Simulation summary

HSE06 gives a chemically disordered alloy of Al3InC3 in R-3m, rhombohedral a gaps to the conduction edge at other points (zone-boundary point k = (0.5, 0, 0.5)) of 1.96 eV.

HSE06 gives the (10-10) facet of Ir2CaP2 in P3221, trigonal (top layer P, then Ir, from the bulk band edges) an ionization potential of 4.98 eV.

HSE06 gives the (010) facet of clinopyroxene MgCaSi2O6 (top layer a half layer of O, then Ca, from the bulk band edges) an ionization potential of 8.45 eV.

r²SCAN+rVV10 gives the (11-20) facet of ordered GeTe0.875Se0.125 in R3m, rhombohedral (top layer a half layer of Ge2Te4, then Ge) an outer atoms move out from slab middle (Ge) of -0.29 Å and an outer atoms move out from slab middle (Te) of 0.00 Å.

r²SCAN+rVV10 predicts that SnHfS3 in Pnma, orthorhombic has a volume of 23.7 Å³ per atom. In the lab, SnHfS3 (Pnma) shows a volume of 23.42 Å³/atom (diffraction).

r²SCAN with HSE06 band edges gives La on Hg's site in HgCdO2 in C2/m (in equilibrium with the phases into which the crystal would decompose) (remark: The perfect crystal gains by a distortion that a defect or a carrier set off in the larger supercell, so it is probably unstable at 0 K, and these numbers are for the undistorted form) a formation energy with Fermi level in mid gap of 2.34 eV.

r²SCAN+rVV10 predicts that C10H8CoN6O4S2 in P-1, triclinic has a net moment of 0.00 μB per atom.

r2SCAN gives the (110) surface of RbOH in Cmc21 (ending in H over O) an outer atoms move out from slab middle (H) of 0.35 Å.

r2SCAN predicts that the (10-10) facet of PdNiBa6 in P-31c, trigonal (top layer Ba4Pd, then Ba4Ni2) has a work function of 2.34 eV.

r2SCAN gives the (010) facet of ordered Hf0.25Ti0.75O2 in P-1, triclinic (top layer O, then O, O, O and Hf) a tensile surface stress averaged over directions of 1.8 N/m.

r2SCAN predicts that the (001) surface of Ba2LuO4 in I4/mmm (ending in O over Ba) has a surface energy of 0.53 J/m².

r2SCAN gives the (100) facet of In2NiY in Cmcm, orthorhombic (top layer In2NiY, then In2NiY) a surface energy of 1.35 J/m².

r2SCAN predicts that a chemically disordered alloy of Ni0.254Rh0.746 in Fm-3m, cubic has a mean nearest neighbour distances (Ni–Ni) of 2.61 Å, a mean nearest neighbour distances (Ni–Rh) of 2.63 Å and a mean nearest neighbour distances (Rh–Rh) of 2.66 Å.

HSE06 gives the (0001) surface of Al2WO6 in P-31m (ending in half a plane of Al over 3 O, from the bulk band edges) an ionization potential of 9.73 eV.

r²SCAN with HSE06 band edges gives Ca on Ag's site in CaAgP in P-62m (in the growth that favours it most) a formation energy with Fermi level in mid gap of 0.95 eV.

r2SCAN predicts that the (101) facet of Al3Ru4Ti in I4/mmm, tetragonal (top layer a half layer of Al, then Ru, Al, Ru and Ti) has a work function of 4.58 eV.